We ran HSE06+D3 on orthorhombic Mn₃SeS₂ [#44] and found that its volume is 22.2 Å³ per atom. We ran r²SCAN+rVV10 on tetragonal BiAlSeCl₄ [#82] and found that its volume is 28.3 Å³ per atom. Measurements on it find a volume of 28.73 Å³/atom (diffraction). When tetragonal TaAs [#109] is calculated with r2SCAN meta-GGA, the volume is 17.3 Å³ per atom. When hexagonal Tc₃C [#194] is calculated with r2SCAN meta-GGA, the volume is 12.2 Å³ per atom. We ran r²SCAN+rVV10 on monoclinic RbAu(SeO₄)₂ [#12] and found that its volume is 15.1 Å³ per atom. In experiments on it, the volume is 15.55 Å³/atom (diffraction). When rhombohedral BiAlTe [#166] is calculated with HSE06+D3, the volume is 31.5 Å³ per atom. We ran r2SCAN meta-GGA on orthorhombic Sr₃CaSb₂O [#71] and found that its volume is 29.2 Å³ per atom. When orthorhombic PbYCuSe₃ [#63] is calculated with r2SCAN meta-GGA, the volume is 24.3 Å³ per atom.